Within PET-OMat-S (machine-learned potential), hafnium tin oxide (HfSnO4) (Cmmm) (5 GPa) is found to have a volume per atom of 12.4 Å³ per atom.
Within PBE+U, calcium vanadium tin oxide (CaVSnO5) (C2/c) is found to have a maximum local spin moment of 1.020 μB.
Within r2SCAN meta-GGA, Hf2ZrS6 (R-3) is found to have a calculated energy gap of 1.09 eV.
germanium antimonide (Fm-3m) (biaxially strained by +3% in the (001) plane, cell otherwise fixed) was studied in r2SCAN meta-GGA, where its average vF equals 14.07 10⁵ m/s, its energy difference ΔE with respect to the unstrained lattice equals 22.50 meV/atom and its avg. in-plane stress (+ = tension) equals 4.449 GPa.
An ultrathin sheet of NaSbBr4 was studied in HSE06 hybrid DFT, where its calculated energy gap equals 2.71 eV.
tantalum digermanide (I4/mmm) (+2% axial strain in the [100] direction) was studied in PET-OMat-S (machine-learned potential), where its lowest zone-center optical phonon frequency (negative if imaginary) equals 144.6 cm⁻¹.
ordered Mo0.5W0.5S2 (P-6m2) (biaxially strained by +2% in the (0001) plane, cell otherwise fixed) was studied in PBE+D3(BJ), where its nearest-neighbor distance averaged over all atoms equals 2.418 angstrom, its smallest first-neighbour distance of tungsten equals 2.421 angstrom and its first-shell W bond distance (max.) equals 2.421 angstrom.
Zr2WSiO8 (R3m) (+2.25% uniaxial strain along [0001]) was studied in r2SCAN meta-GGA, where its cell length a equals 5.882 angstrom, its c equals 31.30 angstrom, its mass density equals 2.775 g cm⁻³, its nearest-neighbor distance averaged over all atoms equals 1.781 angstrom, its smallest first-neighbour distance of zirconium equals 1.961 angstrom and its first-shell Zr bond distance (max.) equals 2.001 angstrom.
Within DFT (PBE), Hf3CoRu2B3 (Amm2) (+1% biaxial strain in the (100) plane) (remark: doubtful: the average over energy may be far from the value at the Fermi level itself, and can even change the other way) is found to have a DOS within ~0.2 eV of EF of 0.237 states/eV per atom.
Ca2GaTaO6 (I4/m) was studied in LAK (remark: doubtful: it includes the strain energy of another functional's geometry), where its formation energy equals -3.09 eV atom⁻¹.
ordered Hf0.5Zr0.5Se2 (P-3m1) (+2.4% shear deformation between [1-100] and [11-20]) was studied in PET-OMAD-S+D3(BJ) (machine-learned potential) (remark: without LO-TO splitting), where its maximum zone-center phonon frequency (no LO-TO splitting) equals 271 cm⁻¹.
PtFe3 (P4/mmm) (on the lattice of MnFe3) was studied in DFT (PBEsol), where its nearest-neighbor distance averaged over all atoms equals 2.365 angstrom and its average distance from the Pt site to its 8 nearest neighbors equals 2.506 angstrom.
Within MS2, ordered Hg0.5Mg0.5Se (P3m1) (P3m1 site ordering, fraction of unlike pairs = 38%) (remark: doubtful: it includes the strain energy of another functional's geometry) is found to have a formation energy of -0.76 eV atom⁻¹.
Cd5S2Se2Te (I-4m2) (-3% uniaxial strain along [001]) was studied in DFT (PBEsol), where its calculated min. direct gap equals 0.505 eV.
Within DFT (PBE), YInGa4Al2N8 (Pm) is found to have a hole eff. mass (directional harmonic avg.) of 0.860 m_0.
Within r2SCAN+D3(BJ), ruthenium(VIII) oxide (C2/c) is found to have a volume per atom of 14.6 Å³ per atom.
Within rigid-ion Morse (force field), cubic SrTiO3 (Pm-3m) (+1.6% uniaxial strain along [110]) is found to have a volume per atom of 12.2 Å³ per atom. In the lab, unstrained SrTiO3 (Pm-3m) shows a volume of 11.91 Å³/atom (diffraction).
Within r2SCAN meta-GGA, ordered Hf0.5Zr0.5N (P3m1) (12 GPa) is found to have a DOS within ~0.4 eV of EF of 0.236 states/eV per atom.
Within PET-OMAD-S (machine-learned potential), ordered HgS0.5Se0.5 (P-4m2) (in the Cd2SSe lattice) (remark: without LO-TO splitting) is found to have a maximum zone-center phonon frequency (no LO-TO splitting) of 235 cm⁻¹.
TaNbMo2 (P2/m) was studied in SevenNet-l3i5 (machine-learned potential), where its volume per atom equals 17.0 Å³ per atom.
Li4HfCO6 (C2) was studied in DFT (PBEsol) (remark: doubtful), where its hole eff. mass (directional harmonic avg.) equals 2.255 m_0.
Within optB88-vdW, MnNi intermetallic (Amm2) (+3% axial strain in the [010] direction) (remark: doubtful: the average over energy may be far from the value at the Fermi level itself, and can even change the other way) is found to have a DOS within ~0.4 eV of EF of 1.256 states/eV per atom.
Within rev-vdW-DF2, NiWO4 (Cmmm) (spins alternating (110) planes) is found to have a volume per atom of 10.5 Å³ per atom. In experiments on NiWO4 (P2/c), the volume is 10.65 Å³/atom (diffraction).
Within r2SCAN meta-GGA, HfTi3O8 (P-42m) is found to have a volume per atom of 10.1 Å³ per atom.
ordered Si0.5Ge0.5 (R-3m) (-0.5% isotropic strain within the (11-20) plane) was studied in PBE0@PBE, where its calculated min. direct gap equals 2.077 eV.
Within DFT (PBEsol), Hf3ZrO8 (Pmm2) (+2.25% biaxial strain in the (100) plane, other dimensions held) (remark: doubtful: the result may have an error that comes from the set-up or the analysis) is found to have a CBM effective mass of 1.00 m_0.
ZrHf3S5Se3 (Cm) (+1% isotropic strain within the (100) plane) was studied in PBE+D3(BJ), where its volume per atom equals 23.2 Å³ per atom.
Within SCAN, indium gallium aluminum antimonide (In2GaAlSb4) (R3m) (remark: doubtful: it includes the strain energy of another functional's geometry) is found to have a formation energy of -0.16 eV atom⁻¹.
A sheet of WMoO6 (+1.5% uniaxial strain along a shortest lattice vector, other dimensions held) was studied in MACE-MPA-0 (machine-learned potential), where its energy difference ΔE with respect to the unstrained lattice equals 2.094 meV/atom and its σ2D (uniaxial, tensile positive) equals 2.477 N/m.
Within DFT-LDA, MnCrP2S6 (C2) (+1.5% isotropic strain within the (001) plane) is found to have a net magnetization of 0.70 Bohr magnetons per atom.
1T-hafnium diselenide was studied in HSE03, where its calculated energy gap equals 0.74 eV. Experimentally, it has a band gap of 1.13 eV (1T octahedral layered).
Within DFT (PBEsol), V2ScYSi4S4 (I4mm) (+0.8% isotropic strain within the (001) plane) is found to have a DOS within ~0.4 eV of EF of 0.452 states/eV per atom, an energy difference ΔE with respect to the unstrained lattice of 1.566 meV/atom and an avg. in-plane stress (+ = tension) of 2.123 GPa.